DFT results

TiRuRh2 in P4/mmm
functional: MACE-MPA-0 (machine-learned potential)
softest optical mode frequency at q = 0 (negative if unstable): 119.3 cm^-1

trigonal ZnSiN2 in P3m1, no. 156, -0.75% [11-20] uniaxial strain
functional: DFT (PBEsol)
softest optical mode frequency at q = 0 (negative if unstable): 161.3 cm^-1

rhombohedral ZrHf2Se6 in R-3, no. 148
functional: rVV10
softest optical mode frequency at q = 0 (negative if unstable): 50.78 cm^-1

orthorhombic HgAu2SiS2Se2 in Fmm2, no. 42
functional: r2SCAN+SOC
formation enthalpy: -0.20 eV atom⁻¹

orthorhombic CSi9 in Imm2, no. 44
functional: HSE06 hybrid DFT
remark: doubtful
computed band-gap energy: 0.39 eV

CuPt4 in I4/m, +0.8% biaxial strain in the (001) plane
functional: PET-MAD-S 1.6 (machine-learned potential)
V/N: 14.7 Å³ per atom

hexagonal ReWTa2P4 in P-6m2, no. 187
functional: rSCAN
remark: doubtful: it includes the strain energy of another functional's geometry
formation enthalpy: -0.66 eV atom⁻¹

rhombohedral Sb2Se2Te in R-3m, no. 166, -1% [11-20] uniaxial strain
functional: r2SCAN+D3(BJ)
V/N: 28.7 Å³ per atom
measured: unstrained Sb2Se2Te (R3m): volume = 28.79 Å³/atom (diffraction)